DFT results

## TlGaAlP3 (010) (Imm2, orthorhombic), 6.0 Å film
LDA results
remark: doubtful: it includes the strain energy of another functional's geometry
surface energy: 0.92 J m⁻²

## MnP-type cobalt monophosphide (100), 12.5 Å film
MS2 results
E_vac − E_F: 5.11 eV

## ordered Zr0.5Ti0.5O2 (P21212, orthorhombic)
PBE results
calculated E_g: 2.66 eV
observed: Zr0.5Ti0.5O2 (alloy, Pbcn): band gap 3.65 eV (diffuse reflectance at room temperature)

## ordered HfSe1.5S1.5 (Pm, monoclinic)
HSE06@PBE results
calculated E_g: 0.65 eV

## In3PSb2 (P3m1, trigonal)
r2SCAN+D3(BJ) results
density of electronic states g(E) within roughly 0.4 eV on either side of the Fermi level: 0.041 states/eV per atom

## AgGaSeS (I212121)
LDA results
calculated E_g: 0.54 eV
observed: AgGaSeS (alloy, I-42d): band gap 2.33 eV (nanostructure, UV-vis absorption edge extrapolation)

## ZrTa2C3 (P2/m, monoclinic), neutral missing Ta atom (VTa) (site 1 of 3), 24-atom cell
r2SCAN results
density of electronic states g(E) within roughly 0.4 eV on either side of the Fermi level: 0.210 states/eV per atom

## CrMnAs2, (010) slab, about 12 Å thick (on the ordered crystal's own axes)
r2SCAN results
remark: doubtful
E_vac − E_F: 3.96 eV

## ZrSn3S8 (P2/m, monoclinic), 2D form, 2 layers
LDA results
ionisation energy: 6.79 eV

## rocksalt strontium selenide
GW (G₀W₀@PBEsol) results
calculated E_g: 3.35 eV
observed: optical gap 3.73 eV (NaCl type, 300 K, absorption edge)

## TiNbO4 (Imm2), (100) surface, 5.9 Å film
LDA results
remark: doubtful: it includes the strain energy of another functional's geometry
surface energy: 0.58 J m⁻²

## Li2AgAl3O6 (C2/m), neutral Li-on-Al antisite (site 1 of 2), 36-atom cell, from the pure elements
revPBE results
remark: doubtful: it includes the strain energy of another functional's geometry
ΔE_f: 4.54 eV

## MgCd2Zn3O6 (P3m1, trigonal), neutral Zn self-interstitial (Zn_i), 36-atom cell
PBE results
maximum atomic displacement in the host lattice: 0.322 Å

## molybdenum (Mo), (111) slab, about 10 Å thick, with Nb for the outermost Mo
PBEsol results
mean nearest-neighbour distance: 2.610 Å
separation of the outermost nuclei along the surface normal: 8.754 Å
nearest-neighbour distance from a substitution site to the rest of the slab: 2.569 Å

## InGaAlAs3 (11-20) (P3m1, trigonal), 4.1 Å film
PBEsol+D3 results
remark: doubtful: it includes the strain energy of another functional's geometry
surface energy: 0.68 J m⁻²

## IrRhAl4 (I4/mmm), Li substituting for Rh, 1 in 4
PBE results
substitutional energy: 2.30 eV

## cubic perovskite strontium stannate, neutral Li in an interstitial position (Li_i), 40-atom cell, from the pure elements
RPBE+D3 results
remark: doubtful: it includes the strain energy of another functional's geometry
ΔE_f: 0.58 eV

## Co2NiSi6 (Immm), (100) surface, 3.8 Å film
LDA results
density of electronic states g(E) within roughly 0.2 eV on either side of the Fermi level: 0.536 states/eV per atom

## ordered Sr0.5Ca0.5AlO3 (P4/mmm, tetragonal), neutral missing Al atom (VAl), 30-atom cell
PBE results
remark: doubtful
density of electronic states g(E) within roughly 0.4 eV on either side of the Fermi level: 0.378 states/eV per atom

## PdNiSi (11-20) (P3m1, trigonal), 4.0 Å film
r2SCAN results
remark: doubtful: it includes the strain energy of another functional's geometry
surface energy: 1.50 J m⁻²

## Heusler MnRh2Sn (Fm-3m), (110) surface, 8.8 Å film
r2SCAN results
magnetization M: 1.20 μ_B/atom

## α-KHF2 (I4/mcm), (100) surface, 10.9 Å film
r2SCAN results
CBM depth below vacuum: 0.86 eV

## Pb3ZrTi2O9 (P4mm, tetragonal), O-site F (FO) (site 6 of 6), 1 in 18
PBE results
substitutional energy: -0.12 eV

## AgAl (R-3m, rhombohedral)
PBE+D3(BJ) results
density of electronic states g(E) within roughly 0.2 eV on either side of the Fermi level: 0.317 states/eV per atom
mean magnitude of the group velocity on the Fermi surface: 10.18 10⁵ m/s

## ordered W0.5Mo0.5Se2 (P-6m2, hexagonal)
PBEsol results
calculated largest spacing between adjacent energy levels near the Fermi level: 0.744 eV
calculated occupied-unoccupied gap: 0.744 eV
observed: W0.5Mo0.5Se2 (monolayer, P63/mmc): optical gap 1.65 eV (monolayer, 12 K, photoluminescence)

## zincblende Si0.5Ge0.5 (110) (F-43m, cubic), 21.5 Å film, hydrogen-capped
HSE06@PBE results
CBM depth below vacuum: 3.43 eV

## cubic scandium nitride (001), 6.7 Å film
SevenNet-0 (machine-learned potential) results
surface energy: 1.19 J m⁻²

## GaVSe4 (I-4, tetragonal), Ga-site Cd (Cd_Ga), 20% Cd
LDA results
calculated occupied-unoccupied gap: 0.000 eV

## ordered Hf0.75Zr0.25S1.25Se0.75 (Pm, monoclinic), 2D form, 1 layer
r2SCAN+D3(BJ) results
ionisation energy: 6.23 eV

## TaW, (010) slab, about 9 Å thick ({110} on the underlying cubic axes), with Ti for the outermost Ta
PBE results
E_vac − E_F: 4.57 eV

## GaAlS3 (010) (C2/m, monoclinic), 7.2 Å film
PW91 results
CBM depth below vacuum: 4.12 eV

## GeSi3C3Sn (P3m1, trigonal), neutral missing Si atom (VSi) (next to 4 C), 32-atom cell, from the pure elements
r2SCAN results
ΔE_f: 4.20 eV